First-principles data

- B2 AuCd (Pm-3m): r²SCAN (remark: without LO-TO splitting) maximum zone-center phonon frequency (no LO-TO splitting) 113 1/cm
- tiemannite (mercury selenide), (001) plane strained biaxially by +1.5%, remaining dimensions unchanged: r²SCAN (remark: without LO-TO splitting) maximum zone-center phonon frequency (no LO-TO splitting) 107 1/cm [observed: unstrained HgSe (F-43m): highest zone-centre phonon 133 cm⁻¹ (90 K, Raman scattering)]
- MgCdZn2S4 (Cm): MACE-MPA-0 (machine-learned potential) (remark: without LO-TO splitting) maximum zone-center phonon frequency (no LO-TO splitting) 329 1/cm
- Ti2Pt2GeSi (P-4m2), (001) biaxial strain, ε = -0.75%: GGA-PBEsol (remark: without LO-TO splitting) maximum zone-center phonon frequency (no LO-TO splitting) 338 1/cm
- ordered Ge0.25Si0.75 (R3m): GFN1-xTB (tight binding) (remark: without LO-TO splitting) maximum zone-center phonon frequency (no LO-TO splitting) 442 1/cm [observed: Ge0.25Si0.75 (diamond-type random alloy, Fd-3m): highest zone-centre phonon 502 cm⁻¹ (film, 300 K, Raman scattering)]
- Cd6S3Se2Te (Cm): Stillinger-Weber (force field) (remark: without LO-TO splitting) maximum zone-center phonon frequency (no LO-TO splitting) 358 1/cm
- SrAl2TiO6 (P4/mmm): GGA-PBEsol (remark: without LO-TO splitting) maximum zone-center phonon frequency (no LO-TO splitting) 902 1/cm
- Ga2Al2As3Sb (Pm): LDA (remark: without LO-TO splitting) maximum zone-center phonon frequency (no LO-TO splitting) 368 1/cm
- In6P3As2Sb (P-4m2): GGA-PBEsol (remark: without LO-TO splitting) maximum zone-center phonon frequency (no LO-TO splitting) 306 1/cm
- Ge2Si (C2/m), (001) biaxial strain, ε = +1%: GGA-PBEsol (remark: without LO-TO splitting) maximum zone-center phonon frequency (no LO-TO splitting) 451 1/cm
- B2 SiRu: GGA-PBEsol (remark: without LO-TO splitting) maximum zone-center phonon frequency (no LO-TO splitting) 242 1/cm
- Sr3Zr2SnO9 (P4/mmm): rigid-ion Morse (force field) (remark: without LO-TO splitting) maximum zone-center phonon frequency (no LO-TO splitting) 901 1/cm
- Al4GeO8 (C2/m): SevenNet-l3i5+D3(BJ) (machine-learned potential) (remark: without LO-TO splitting) maximum zone-center phonon frequency (no LO-TO splitting) 874 1/cm
- ZrSiC2 (P3m1), +3% axial strain along [1-100] at fixed cross-section: GGA-PBE (remark: without LO-TO splitting) maximum zone-center phonon frequency (no LO-TO splitting) 806 1/cm
- PbTiO2Te (P4/mmm): MACE-MPA-0 (machine-learned potential) (remark: without LO-TO splitting) maximum zone-center phonon frequency (no LO-TO splitting) 315 1/cm
- LuScTe2 (R-3m): SevenNet-0 (machine-learned potential) (remark: without LO-TO splitting) maximum zone-center phonon frequency (no LO-TO splitting) 192 1/cm
- PbAl2Te4 (I422): SCAN (remark: without LO-TO splitting) maximum zone-center phonon frequency (no LO-TO splitting) 348 1/cm
- tetragonal barium titanate, -1.2% [001] uniaxial strain: GGA-PBE (remark: without LO-TO splitting) maximum zone-center phonon frequency (no LO-TO splitting) 556 1/cm [observed: unstrained BaTiO3 (P4mm): highest zone-centre phonon 515 cm⁻¹ (single crystal, Raman)]
- α-titanium (P6_3/mmc), [0001]–[1-100] shear strain: +5.4%: MEAM (force field) (remark: without LO-TO splitting) maximum zone-center phonon frequency (no LO-TO splitting) 262 1/cm
- CsCl-type PdAl, (110) biaxial strain, ε = -0.5%: GGA-PBE (remark: without LO-TO splitting) maximum zone-center phonon frequency (no LO-TO splitting) 233 1/cm
- Sr2Ni5Cd5 (P-6m2): SevenNet-l3i5 (machine-learned potential) (remark: without LO-TO splitting) maximum zone-center phonon frequency (no LO-TO splitting) 300 1/cm
- PdCoSi4 (P4/mmm): PET-OMat-S (machine-learned potential) (remark: without LO-TO splitting) maximum zone-center phonon frequency (no LO-TO splitting) 365 1/cm
- titanium orthosilicate (Cmmm), (001) biaxial strain, ε = +1%: GGA-PBE (remark: without LO-TO splitting) maximum zone-center phonon frequency (no LO-TO splitting) 809 1/cm
- Fe3Pb (Fm-3m): PET-OMat-S (machine-learned potential) (remark: without LO-TO splitting) maximum zone-center phonon frequency (no LO-TO splitting) 205 1/cm
- AlN (P-6m2): r²SCAN (remark: without LO-TO splitting) maximum zone-center phonon frequency (no LO-TO splitting) 389 1/cm [observed: AlN (F-43m): highest zone-centre phonon 646 cm⁻¹ (film, infrared spectroscopic ellipsometry)]
- CsCl-type nickel monoaluminide, (110) biaxial strain, ε = +1.6%: r²SCAN (remark: without LO-TO splitting) maximum zone-center phonon frequency (no LO-TO splitting) 316 1/cm
- gallium(II) sulfide, two-dimensional (2D) nanosheet, +1.2% in-plane biaxial strain: r²SCAN (remark: without LO-TO splitting) maximum zone-center phonon frequency (no LO-TO splitting) 365 1/cm
- In2AlAs3 (I-4m2), -3% axial strain along [110] at fixed cross-section: MACE-MPA-0 (machine-learned potential) (remark: without LO-TO splitting) maximum zone-center phonon frequency (no LO-TO splitting) 335 1/cm
- RbSnBr3 (Pm-3m), +0.5% biaxial strain in the (111) plane: PET-MAD-S 1.6+D3(BJ) (machine-learned potential) (remark: without LO-TO splitting) maximum zone-center phonon frequency (no LO-TO splitting) 70 1/cm
- AuGaSi (F-43m): PET-OMat-S (machine-learned potential) (remark: without LO-TO splitting) maximum zone-center phonon frequency (no LO-TO splitting) 181 1/cm
- germanium dioxide (I4_1/amd): GGA-PBE (remark: without LO-TO splitting) maximum zone-center phonon frequency (no LO-TO splitting) 778 1/cm [observed: GeO2 (rutile, P42/mnm): highest zone-centre phonon 870 cm⁻¹ (B2g Raman)]
- rocksalt niobium carbide: r²SCAN (remark: without LO-TO splitting) maximum zone-center phonon frequency (no LO-TO splitting) 510 1/cm [observed: zone-centre TO phonon 17 THz (zone-centre optical mode, TO and LO not distinguished)]